DFT results

crystal	space group	system	measured	method	remark	result
baddeleyite (ZrO2)	-	at 12 GPa	ZrO2 (P21/c) at ambient pressure: band gap 5.5 eV	GGA-PBEsol	-	calculated band gap 4.18 eV
TaWMo2	P2/m	-2% biaxial strain in the (001) plane	-	GGA-PBE	-	volume 16.1 Å³ per atom
indium gallium selenide (InGaSe2)	-	sheet, +1% uniaxial strain along a shortest lattice vector	-	LDA	-	calculated band gap 1.47 eV
alpha-cristobalite SiO2	#96	-1% uniaxial strain along [110]	-	non-SCC DFTB (tight binding)	-	energy relative to the unstrained cell 0.259 meV/atom; uniaxial stress, positive in tension -0.603 GPa
tin magnesium telluride (SnMgTe2)	#166	at 3 GPa	-	LDA	-	density of states within about 0.2 eV of the Fermi level 0.083 states/eV per atom
gallium magnesium indium oxide (GaMgInO4)	#160	-	-	r²SCAN	doubtful	hole mass (harmonic mean over directions) 2.859 m_e
zirconium titanium nitride (ZrTi5N6)	#12	-	-	LDA	-	density of states within about 0.4 eV of the Fermi level 0.411 states/eV per atom
Al1 B1 Sb2	#187	-	-	rVV10	-	density 3.911 g/cm³; mean distance to the nearest neighbour 2.431 Å; lattice constant a 4.211 Å; lattice constant c 7.779 Å; mean distance from the Sb site to its 3 nearest neighbours 2.431 Å
hexagonal ZrP	-	-	ZrP (Fm-3m): volume 18.30 Å³/atom (diffraction)	LDA	-	volume 17.8 Å³ per atom
As2 Ba3 Ca1 O1	#123	-	-	r²SCAN	-	density of states within about 0.2 eV of the Fermi level 0.122 states/eV per atom
Hg4 S1 Se2 Te1	#156	-	-	Stillinger-Weber (force field)	-	volume 28.6 Å³ per atom
CoCuAl2	P4/mmm	at 2 GPa	-	SevenNet-l3i5 (machine-learned potential)	doubtful: it relaxed to a cell whose proportions differ from the given one's by over 8%	lowest optical phonon at the zone centre (negative if imaginary) 126.5 cm⁻¹
In2AgF3	P-3m1	-	-	PBE0@PBE	-	calculated smallest direct gap 2.630 eV
chrysoberyl-type BeCr2O4	-	-	-	PBE+U	-	net moment 0.86 μB per atom
Ge1 Si3	#156	+2% biaxial strain in the (10-10) plane	-	SevenNet-0 (machine-learned potential)	-	energy relative to the unstrained cell 7.833 meV/atom; mean in-plane stress, positive in tension 2.875 GPa
RhGe	Pm-3m	-	RhGe (Pnma): formation enthalpy -110 kJ/mol (by direct synthesis calorimetry)	GGA-PBE	-	energy of formation -0.29 eV per atom
nickel sulfide (NiS)	#216	-	NiS (hexagonal NiAs-type, low-temperature phase, P63/mmc): band gap 0.15 eV (single crystal, optical reflectivity)	GGA-PBE	-	calculated band gap 0.00 eV
Ge1 N4 Sn2	#6	-	-	GGA-PBEsol	-	mean electron mass 0.14 electron masses
titanium chromium aluminum carbide (Ti3Cr3Al2C4)	#164	-	-	GGA-PBEsol	-	density 5.034 g/cm³; mean distance to the nearest neighbour 2.119 Å; lattice constant a 2.936 Å; lattice constant c 17.75 Å; mean distance from the Cr site to its first shell of neighbours 2.001 Å
As3 Ga2 Sb1	#44	-	-	GGA-PBE	-	energy of formation -0.06 eV per atom
CsCl-type CsH	Pm-3m	+2.25% shear strain between [110] and [001]	-	r²SCAN	-	hole mass (harmonic mean over directions) 0.533 m_e
barium silver vanadium oxide (Ba4AgV3O12)	#229	-	-	PBE+U	-	largest spin moment on one atom 0.000 μB
Ba1 Hf1 O6 Sr1 Ti1	#129	-0.75% biaxial strain in the (001) plane	-	CHGNet 0.3.0 (machine-learned potential)	-	energy relative to the unstrained cell 1.527 meV/atom; mean in-plane stress, positive in tension -2.449 GPa
In2 S1 Se1	#160	+1.5% uniaxial strain along [0001]	-	HSE06@PBE	-	calculated smallest direct gap 1.228 eV
LiAgAu2Br8	P-1	-	-	LDA	-	calculated smallest direct gap 0.503 eV
Lu-Ti compound LuTi5	#191	-	-	GGA-PBE	-	energy of formation 0.26 eV per atom
Mg-Ti compound Mg7Ti	#187	+1.5% biaxial strain in the (0001) plane	-	SCAN	-	density of states within about 0.2 eV of the Fermi level 0.437 states/eV per atom; spin polarisation near the Fermi level 16.95 %; largest spin moment on one atom 1.419 μB
hafnium niobium nitride (Hf2NbN3)	#65	-	-	r2SCAN+rVV10	doubtful	density of states within about 0.4 eV of the Fermi level 0.354 states/eV per atom
Hf3 S1 Se5	#146	+1% biaxial strain in the (0001) plane	-	r2SCAN+D3(BJ)	-	strain normal to the (0001) plane -0.444 %
B1 O4 V1	#82	at 4 GPa	-	r²SCAN	doubtful	change in volume -16.52 %
K2LaNdO4	I-4m2	-	-	MACE-MPA-0 (machine-learned potential)	-	energy of formation -2.67 eV per atom
titanium platinum silicide (Ti4PtSi3)	#6	-	-	MS2	doubtful: it includes the strain energy of another functional's geometry	energy of formation -0.67 eV per atom